With DFT (PBEsol), we obtain for ilmenite NiTiO3 (space group R-3) (+1% uniaxial strain along [0001]) a maximum atom-resolved spin moment of 1.489 μB, an E(ε) − E(0) of 0.563 meV/atom and a uniaxial stress (tension positive) of 2.039 GPa. Experimentally, unstrained NiTiO3 (R-3) has an ordered moment of 2.25 μB (powder, for Ni, neutron diffraction).
With DFT (PBEsol), we obtain for CaRuPtSi2 (space group I-4m2) a reflectance at 589 nm of 52.81 %, a real part of the complex refractive index at 589 nm of 2.597, an extinction coefficient at 589 nm of 3.012, a real part of the complex refractive index at 193 nm of 1.911 and an extinction coefficient at 193 nm of 1.822.
With r2SCAN-L, we obtain for In3S4 (space group Fd-3m) (-0.5% uniaxial strain along [001]) a density of states N(E) averaged over approximately E_F ± 0.4 eV of 0.345 states/eV per atom.
Calculations on FeMnAl2 (space group P4/mmm) with r2SCAN meta-GGA (remark: doubtful: it relaxed to a cell whose proportions differ from the given one's by over 8%) yield a stiffness matrix element C33 of 166.4 GPa, a stiffness matrix element C44 of 13.44 GPa and a maximum atom-resolved spin moment of 3.328 μB.